Calculated properties

Compound	Symmetry	System	Method	Remark	Result	measured
Al1 In2 N3	I4̄m2	lattice parameters set to Ga₂AlN₃ values	PBEsol	-	computed smallest direct gap 1.115 eV	-
As1 Br1 Ga2	R3m	biaxially strained by +1% in the (0001) plane	LDA	without LO-TO splitting	highest zone-center phonon frequency 278 cm⁻¹	-
Al4 Co1 Ni2 Ru1	R3̄m	-	PET-OMat-S (machine-learned potential)	-	volume 12 Å³ per atom	-
HfCoNiSi2	I-4m2	-0.5% uniaxial strain along [110]	PBEsol	-	net magnetic moment 0.1 μB per atom	-
Mo1 S1 Se1	P3̄m1	+4.5% uniaxial deformation along [0001]	PBE+D3(BJ)	without LO-TO splitting	highest zone-center phonon frequency 437 cm⁻¹	Mo1 S1 Se1 (Janus 2H-type monolayer, P3m1): highest zone-centre phonon 444 cm⁻¹ (monolayer, 10 K, Raman)
Hf1 K1 La1 O6 Zr1	I4̄	-	HSE06@PBE	-	computed smallest direct gap 5.779 eV	-
Al1 As2 Ga2 Sb1	Cm	biaxially strained by -2% in the (001) plane	PBEsol	-	computed smallest direct gap 0.605 eV	-
In2 Mg1 O6 Zn2	R3m	biaxially strained by +2.4% in the (0001) plane	PBE	-	energy relative to the unstrained cell 11.38 meV/atom; mean in-plane stress, positive in tension 5.348 GPa	-
S1 Te1 W1	R3m	biaxially strained by +1% in the (0001) plane	optB88-vdW	-	lowest optical phonon at the zone centre (negative if imaginary) 147.3 cm⁻¹	-
Pb3SnSe4	P4/mmm	+2.4% uniaxial strain along [110]	rSCAN	doubtful: the gap is so narrow that the bands may be crossed or inverted	computed band gap 0.1 eV	-
SrMn2As2	P-3m1	-	PBEsol	not the ground state	density 5.876 g/cm³; mean distance to the nearest neighbour 2.506 Å; lattice constant a 3.948 Å; lattice constant c 7.271 Å; mean distance from the As site to its 4 nearest neighbours 2.397 Å	-
NbWMoSi6	Imm2	at 4 GPa	PBEsol	-	density of states within about 0.2 eV of the Fermi level 0.248 states/eV per atom	-
Sb1 Sc5 Se9	-	2D form	PBEsol	doubtful	ionization potential 5.8 eV	-
Co1 Fe1 Li2 O4	P2/m	-	PBEsol	doubtful	density of states within about 0.2 eV of the Fermi level 0.374 states/eV per atom; spin polarisation near the Fermi level -4.63 %; energy relative to the C2/m structure 7.28 meV/atom	-
CuAl2-type Zr₂Fe	-	-	PBEsol	-	density of states within about 0.2 eV of the Fermi level 1.007 states/eV per atom	-
InNa3O2	Pmmm	-	PBEsol	-	volume 17 Å³ per atom	-
Al1 C1 Nb1 Ti1	R3m	-	PBE	-	formation energy -0.6 eV per atom	-
I2 La1 N2 Pd3	Cc	-	PBE	-	mean distance from the La site to its 3 nearest neighbours 2.421 Å	-
Al3 As2 Sb1	P3m1	biaxially strained by -3% in the (112̄0) plane	PBE	-	strain normal to the (11-20) plane 2.020 %	-
Mo1 N3 Nb2	P3̄m1	-	PBEsol	-	density of states within about 0.2 eV of the Fermi level 0.530 states/eV per atom	-
As1 Ba1 Ca1 O6 Y1	F4̄3m	-	PBE	-	lattice constant a 8.161 Å; density 5.343 g/cm³; mean distance to the nearest neighbour 2.108 Å	-
Al1 Si1 Ti3	Pm3̄m	-	rVV10	-	density of states within about 0.2 eV of the Fermi level 0.846 states/eV per atom	-
Cd5Mg3Te8	Cm	-	PET-OMAD-S (machine-learned potential)	without LO-TO splitting	highest zone-center phonon frequency 258 cm⁻¹	-
Ti₂CS MAX phase	-	under an applied pressure of 4 GPa	revTPSS	-	density of states within about 0.2 eV of the Fermi level 0.245 states/eV per atom	-
In1 N4 Sc3	P4̄3m	-	PET-OMat-S+D3(BJ) (machine-learned potential)	-	volume 15 Å³ per atom	-
C1 Ge2 O6	C2	biaxially strained by +1.6% in the (001) plane	PBE	-	computed band gap 3.7 eV	-
Ge1 Se4 Sn1	-	2D form	PBE	-	electron affinity 5.6 eV	-
Fe1 Mn1 Ni6	P4/mmm	biaxially strained by +1.2% in the (001) plane	PBE	-	strain normal to the (001) plane -1.325 %	-
LaYO₃ (lanthanum yttrium oxide)	P3̄m1	biaxially strained by +3.6% in the (0001) plane	LDA	-	lowest optical phonon at the zone centre (negative if imaginary) 80.84 cm⁻¹; mean electronic relative permittivity 4.831; long-wavelength refractive index (mean over directions) 2.198; birefringence (extraordinary less ordinary index) 0.007	-
MgSnO₃ (magnesium metastannate)	R3̄	ordered R3̄ structure with 62% unlike-atom pairs	r2SCAN	-	computed band gap 1.4 eV	MgSnO3 (phase not stated): optical gap 3.38 eV (film, direct allowed, spray-deposited from 1:1 Mg:Sn solution, annealed at 500 C, Tauc plot)
Mn2AlO3F	Pnma	-	PBE+U	-	largest spin moment on one atom 4.650 μB	-
Mg5 S4 Se1	I4̄m2	-	PBEsol	-	mean electron effective mass 0.24 electron masses	-